GW (G0W0@PBEsol) predicts that Al<sub>2</sub>BiScO<sub>6</sub> [R3, #146] has a calculated E<sub>g</sub> of 3.90 eV. Experiment gives Fe4N (Pm-3m) a saturation moment per atom of 1.8 μB (approximate, magnetometer). PBEsol gives Fe<sub>4</sub>N [Pm-3m, #221] a magnetic moment per atom of 1.58 μ_B/atom. r2SCAN gives CrMnTe2 [P-3m1] (remark: doubtful: it relaxed to a cell whose proportions differ from the given one's by over 8%) a formation energy of -0.42 eV per atom. LDA predicts that VW<sub>3</sub>S<sub>8</sub> [Imm2, #44] has a formation energy of -1.21 eV per atom. PET-MAD-S 1.6 (machine-learned potential) gives Ba<sub>2</sub>SbNbSe<sub>6</sub> [P-3m1, #164] a C<sub>11</sub> of 60.19 GPa, a C<sub>12</sub> of 25.03 GPa, a C<sub>13</sub> of 8.04 GPa, a C<sub>33</sub> of 37.79 GPa and a C<sub>44</sub> of -6.93 GPa. PBEsol predicts that an atomically thin sheet of GeBi<sub>2</sub>Te<sub>4</sub> (strained -1.6% along both in-plane axes) (remark: doubtful) has an electron affinity of 4.53 eV. MACE-MPA-0 (machine-learned potential) predicts that Ta<sub>2</sub>LuYO<sub>8</sub> [P2, #3] has a lowest optical phonon frequency at Γ (imaginary shown as negative) of 56.64 1/cm. r2SCAN gives W4AlC3 [P63/mmc] a calculated E<sub>g</sub> of 0.00 eV. Experiment gives Fe (Im-3m) an ordered moment of 2.18 μB (for Fe, net of 3d and 4s parts, neutron diffraction). PBEsol gives Fe [Im-3m] (spins alternating (110) planes) (remark: doubtful: the cells may differ in a second way, such as a distortion that only some of them made, so their differences needn't come from the stated change) a N(E) within ~0.4 eV of E<sub>F</sub> of 1.392 states/eV per atom and a highest spin magnetic moment among all atomic sites of 0.888 μ_B. WC gives Ni<sub>2</sub>PtCoSi<sub>4</sub> [Pm, #6] (+2% strain applied along the [001] axis) a N(E) within ~0.2 eV of E<sub>F</sub> of 0.285 states/eV per atom. PW91 predicts that In<sub>4</sub>P<sub>2</sub>AsSb [P-4m2, #115] (+1.5% equibiaxial strain in (001)) has a calculated E<sub>g</sub> of 0.00 eV. Measurements on unstrained ZnNa2Se2 (Ibam) find a band gap of 2.9 eV (powder, diffuse reflectance). HSE06@PBE predicts that ZnNa<sub>2</sub>Se<sub>2</sub> [P2<sub>1</sub>/c, #14] (at the lattice parameters of Na<sub>2</sub>ZnS<sub>2</sub>) has a calculated E<sub>g</sub> of 2.87 eV.